Simulation summary

We ran DFT (PBEsol) on a (0001)-oriented surface of tin sesquiselenide (space group R-3c) (t_film = 6.5 Å) and found that its conduction band minimum below the vacuum level is 4.47 eV.
When Nb2W6Mo3 (space group C2/m) is calculated with r2SCAN meta-GGA, the a is 28.72 angstrom, the lattice parameter b is 4.489 angstrom, the c lattice constant is 2.762 angstrom, the mass per unit volume is 14.73 g/cm^3, the average nearest-neighbor distance is 2.735 angstrom and the ∠(a, c) of the conventional cell is 93.77 degrees.
When a (110)-oriented surface of In5PAs4 (space group I4/mmm) (t_film = 11.2 Å) is calculated with r2SCAN meta-GGA (remark: doubtful), the DOS near E_F (about ±0.2 eV) is 0.580 states/eV per atom.
When a neutral Se vacancy (site 4 of 5) in a sheet of Zr4SnSe10 (30-atom cell, from the pure elements) is calculated with DFT (PBEsol), the formation enthalpy is 0.96 eV.
We ran HSE06 hybrid DFT on a (110)-oriented film of Ba2CaTeO6 (ca. 12 Å thick, outermost oxygen exchanged for selenium) and found that its calculated E_g (direct) is 1.969 eV.
We ran r²SCAN+SOC on the (110) surface of VMo2 (space group Cmcm) (12.0 Å film) and found that its calculated band gap is 0.00 eV.
We ran r2SCAN meta-GGA on a (100)-oriented surface of uranium nitride chloride (space group P4/nmm) (t_film = 15.3 Å) (remark: doubtful: it includes the strain energy of another functional's geometry) and found that its surface energy is 0.79 J/m².
We ran DFT-LDA on a Zn-for-Ga substitution (Zn_Ga) (3-fold site) in BaMg2Ga6 (space group Immm) (site fraction 1/24) and found that its DOS near E_F (about ±0.4 eV) is 0.336 states/eV per atom.
When a P-for-S substitution (P_S) (3-fold site) in MgTi4S8 (space group R-3m) (site fraction 1/32) is calculated with HSE06 hybrid DFT, the substitutional energy is 1.73 eV.
We ran r²SCAN+SOC on a (10-10)-oriented surface of Pd2Ag7 (space group P-31m) (t_film = 4.3 Å) (remark: doubtful: it includes the strain energy of another functional's geometry) and found that its surface energy is 1.27 J/m².
We ran HSE06 hybrid DFT on a (010)-oriented surface of HgZn3Te4 (space group Cm) (t_film = 8.7 Å) and found that its conduction band minimum below the vacuum level is 3.48 eV.
We ran r²SCAN+D3(BJ) on the (10-10) surface of Sc2BiSe (space group R-3m) (6.9 Å film) (remark: doubtful: it includes the strain energy of another functional's geometry) and found that its surface energy is 0.93 J/m².
We ran HISS on the (10-10) surface of InAl2C (space group P63/mmc) (5.4 Å film) and found that its DOS near E_F (about ±0.2 eV) is 0.237 states/eV per atom.
We ran DFT (PBEsol) on Sc5ZrSb6 (space group C2/m) and found that its DOS near E_F (about ±0.4 eV) is 0.303 states/eV per atom, its G_VRH is 40.04 GPa, its isotropic Young's modulus in the Voigt–Reuss–Hill (VRH) scheme is 102.3 GPa, its polycrystalline Poisson's ratio ν (Hill average) is 0.278, its longitudinal sound speed in the polycrystalline material is 4.672 km s⁻¹ and its transverse acoustic velocity v_T in polycrystalline form is 2.593 km s⁻¹.
When a (10-11)-oriented surface of Hf5N4 (space group R-3m) (t_film = 5.5 Å) is calculated with TM, the calculated band gap is 0.00 eV.
When a S-for-P substitution (S_P) (next to 3 Fe and 6 Ti) in TiFeP (space group P-62m) (site fraction 1/9) is calculated with HSE06 hybrid DFT, the substitutional energy is 0.49 eV.
We ran PBEsol+DMFT on a neutral H interstitial in Ti2NiAl (space group P4/mmm) (32-atom cell) and found that its maximum PM-phase persistent d-shell moment is 0.255 Bohr magnetons and its highest instantaneous on-site magnetic moment of the d electrons is 1.665 Bohr magnetons.
We ran HSE06 hybrid DFT on SrNiTeO6 (space group P312) (remark: doubtful) and found that its orientationally averaged effective hole mass (harmonic average) is 3.969 m0.
When Zr2NiPt (space group Pmc21) is calculated with DFT (PBEsol), the compression modulus is 164 GPa.
We ran HSE06 hybrid DFT on ZnCrPO5 (space group P-1) and found that its calculated max. energy gap near E_F is 4.183 eV, its calculated HOMO-LUMO energy gap ΔE_HL is 4.183 eV and its maximum site-projected spin moment is 2.527 Bohr magnetons.
We ran DFT-LDA on a neutral Ru-on-Se antisite (Ru_Se) in pyrite-type ruthenium diselenide (cell size N_atoms = 24) (remark: doubtful) and found that its calculated max. energy gap near E_F is 0.240 eV. As measured, undoped RuSe2 (Pa-3) has a band gap of 0.76 eV (single crystal, optical absorption).
We ran optB86b-vdW on a Ta-for-Zr substitution (Ta_Zr) in cesium metazirconate (space group Cmcm) (site fraction 1/6) (remark: doubtful: it includes the strain energy of another functional's geometry) and found that its substitutional energy is 2.51 eV.
We ran r²SCAN+rVV10 on a (11-20)-oriented surface of GaAl3P2As2 (space group P3m1) (t_film = 3.9 Å) and found that its surface energy is 0.80 J/m².
When a neutral missing Al atom (V_Al) (next to 10 Al and 2 Cr) in CrAl8 (space group I4/mmm) (supercell of 27 atoms, under chromium-rich conditions) is calculated with HSE06 hybrid DFT (remark: doubtful: it includes the strain energy of another functional's geometry), the formation enthalpy is 0.77 eV.